Experimentally, RbCl (Fm-3m) has a = 6.53 Å (NaCl type) and a density of 2800 kg/m³ (cubic, 298 K). rock-salt rubidium chloride was studied in DFT (PBEsol), where its lattice constant a equals 6.546 Å, its density equals 2.863 g/cm³ and its mean distance to the nearest neighbour equals 3.273 Å.

Within DFT (PBE), Ti2NbAl5 (No. 123) (remark: doubtful: it includes the strain energy of another functional's geometry) is found to have an energy of formation of -0.39 eV/atom.

Within WC, rock-salt barium telluride (-1% equibiaxial strain in (001)) (remark: doubtful) is found to have a mean electron mass of 0.33 m_e.

Within DFT (PBEsol), barium hexafluorotitanate (No. 166) is found to have an elastic constant C33 of 115.2 GPa, an elastic constant C44 of 18.38 GPa, a Poisson's ratio (Hill average) of 0.308, a longitudinal speed of sound in a polycrystal of 4.556 km/s, a transverse speed of sound in a polycrystal of 2.402 km/s and an elastic Debye temperature of 331.2 K.

Within PET-OMAD-S (machine-learned potential), W2CSi (No. 187) is found to have an elastic constant C44 of 241.1 GPa, a Poisson's ratio (Hill average) of 0.263, a longitudinal speed of sound in a polycrystal of 5.993 km/s, a transverse speed of sound in a polycrystal of 3.400 km/s and an elastic Debye temperature of 486.9 K.

Within DFT-LDA, ScInAlN3 (P3m1) is found to have a volume of 10.5 Å³/atom.

GeSi3 (No. 156) (-0.5% axial strain in the [0001] direction) was studied in DFT (PBEsol) (remark: doubtful: the gap is so narrow that the bands may be inverted), where its mean electron mass equals 0.27 m_e.

As measured, unstrained PbTiO3 (P4mm) has a C33 of 60 GPa (single crystal, Brillouin scattering) and a C44 of 65.1 GPa (Brillouin scattering). As measured, unstrained PbTiO3 (tetragonal perovskite, P4mm) has a Poisson's ratio of 0.2. tetragonal lead titanate (No. 99) (-1% equibiaxial strain in (001)) was studied in DFT (PBEsol), where its elastic constant C33 equals 40.70 GPa, its elastic constant C44 equals 51.68 GPa, its energy relative to the unstrained cell equals 0.692 meV/atom, its mean in-plane stress, positive in tension equals -0.893 GPa, its Poisson's ratio (Hill average) equals 0.263 and its longitudinal speed of sound in a polycrystal equals 3.928 km/s.

B2 IrAl (Pm-3m) was studied in r2SCAN meta-GGA, where its volume equals 13.4 Å³/atom.

In the lab, Nb (Im-3m) shows a volume of 17.98 Å³/atom (diffraction). niobium (No. 229) was studied in DFT-LDA, where its volume equals 17.0 Å³/atom.

MgZnO2 (No. 156) (+1.5% axial strain in the [0001] direction) was studied in DFT-LDA (remark: doubtful), where its hole mass (harmonic mean over directions) equals 0.759 m_e.

In experiments on K2PtCl6 (Fm-3m), the volume is 25.24 Å³/atom (120 K, diffraction). Within WC, antifluorite K2PtCl6 (Fm-3m) is found to have a volume of 25.4 Å³/atom.

Within DFT (PBEsol), Na4BrCl3 (Pm-3m) is found to have a density of 2.517 g/cm³, a mean distance to the nearest neighbour of 2.842 Å, a lattice constant a of 5.683 Å, a mean distance from Cl to its 6 nearest neighbours of 2.842 Å and a mean distance from Br to its 6 nearest neighbours of 2.842 Å.

Within PET-OMAD-S (machine-learned potential), InGaAl2N4 (No. 82) is found to have an energy of formation of -0.87 eV/atom.

Experiment gives AlF3 (phase not stated) a thermal conductivity of 0.31 W/(m K) (cross-plane, 0.194-0.544 um film on sapphire). rhombohedral aluminum fluoride (-1.5% equibiaxial strain in (0001)) was studied in DFT (PBEsol), where its lowest optical phonon at the zone centre (negative if imaginary) equals 118.0 cm⁻¹, its mean lattice thermal conductivity at 300 K equals 18.34 W/(m K), its lattice thermal conductivity across the c axis at 300 K equals 16.11 W/(m K), its lattice thermal conductivity along the c axis at 300 K equals 22.80 W/(m K) and its mean lattice thermal conductivity at 300 K with a single isotope of each element equals 18.34 W/(m K).

Within r2SCAN meta-GGA, AlGa2 (No. 225) is found to have an elastic constant C11 of 65.62 GPa, an elastic constant C12 of 58.33 GPa, an elastic constant C44 of -0.75 GPa, a Drude plasma energy (mean over directions) of 9.358 eV and a resistivity times mean free path, ρλ (mean over directions) of 8.004 10⁻¹⁶ Ω m².